In3Al2PAs4 [Cm], Se substituting for As (site 1 of 4), 1 in 12 / DFT-r2SCAN / length of lattice vector a 7.264 angstrom / b 4.180 angstrom / lattice parameter c 17.16 angstrom / average of the 4 shortest interatomic distances from the doping site 2.602 angstrom / ΔV/V (per-atom volumes) 0.685 %
Zn2SnGeO6 [R3] / DFT (LDA) / length of lattice vector a 5.120 angstrom / lattice parameter c 13.68 angstrom
WMoGeSi3 [P4mm] / DFT-PBE / length of lattice vector a 3.253 angstrom / lattice parameter c 7.986 angstrom / D_calc 8.581 g/cm3 / mean NN distance 2.617 angstrom / smallest interatomic separation 2.598 angstrom
orthorhombic VMgLiO₄ [Cmcm, #63] / DFT-PBE / length of lattice vector a 5.686 angstrom / b 8.660 angstrom / lattice parameter c 6.283 angstrom / D_calc 3.139 g/cm3 / mean NN distance 1.809 angstrom / mean bond length at the Li site for 4-fold coordination 2.028 angstrom; vs experiment: a = 5.628, b = 8.612, c = 6.238 Å (293 K, diffraction, on the paper's own axes)
hexagonal BaSi₂ [P6/mmm, #191] / DFT-PBEsol / length of lattice vector a 4.092 angstrom / lattice parameter c 5.013 angstrom / D_calc 4.420 g/cm3 / mean NN distance 2.723 angstrom / smallest interatomic separation 2.363 angstrom; vs experiment: a = 4.39, c = 4.83 Å (diffraction); BaSi2 (orthorhombic BaSi2 type, Pnma): density = 3.54 g/cm³
WMoO6 [Pmn21] / rev-vdW-DF2 / length of lattice vector a 3.739 angstrom / b 14.19 angstrom / lattice parameter c 3.842 angstrom
trigonal CuNiCo [P3m1, #156], point defect Fe(Co), 11.1% Fe doping / DFT-PBE / length of lattice vector a 2.506 angstrom / lattice parameter c 6.220 angstrom / average of the 12 shortest interatomic distances from the doping site 2.519 angstrom / ΔV/V (per-atom volumes) 0.398 %
orthorhombic SiC [Imm2, #44], point defect N(C), +2.25% equibiaxial strain parallel to (110), N doping level 12.5% / DFT-PBE / length of lattice vector a 3.053 angstrom / b 3.166 angstrom / lattice parameter c 4.478 angstrom / average of the 4 shortest interatomic distances from the doping site 1.961 angstrom / ΔV/V (per-atom volumes) -0.822 %
Hf2N2S [P63/mmc] / DFT-PBE / length of lattice vector a 3.591 angstrom / lattice parameter c 12.79 angstrom
cubic Zn₃Eu [Fm3̄m, #225] / DFT-PBEsol / length of lattice vector a 6.624 angstrom / D_calc 7.956 g/cm3 / mean NN distance 2.868 angstrom / smallest interatomic separation 2.868 angstrom
orthorhombic NaGe₃P₃ [Pmc2₁, #26], point defect As(P) (site 1 of 3), 1/12 substitution / DFT-PBE / length of lattice vector a 3.682 angstrom / b 8.463 angstrom / lattice parameter c 10.63 angstrom / average of the 3 shortest interatomic distances from the doping site 2.466 angstrom / ΔV/V (per-atom volumes) 0.759 %
zinc-blende GaN, point defect C(N), 1/16 substitution / DFT-PBE / length of lattice vector a 4.559 angstrom / average of the 4 shortest interatomic distances from the doping site 1.969 angstrom / ΔV/V (per-atom volumes) 0.666 %
AuAg2 [Cm] / DFT-PBEsol / length of lattice vector a 14.83 angstrom / b 2.878 angstrom / lattice parameter c 10.65 angstrom
monoclinic ZnMgO₂ [Cm, #8] / DFT-r2SCAN / length of lattice vector a 21.35 angstrom / b 3.264 angstrom / lattice parameter c 5.613 angstrom
tetragonal NiTiSi [P4/nmm, #129], vanadium at the Ti position, 25% V doping / DFT-PBE / length of lattice vector a 3.578 angstrom / lattice parameter c 6.193 angstrom / average of the 9 shortest interatomic distances from the doping site 2.675 angstrom / ΔV/V (per-atom volumes) -1.985 %
Ta2CrV2N5 [P3m1], C substituting for N (site 4 of 5), 20% C / DFT-PBEsol / length of lattice vector a 2.830 angstrom / lattice parameter c 13.53 angstrom / average of the 6 shortest interatomic distances from the doping site 2.133 angstrom / ΔV/V (per-atom volumes) 1.218 %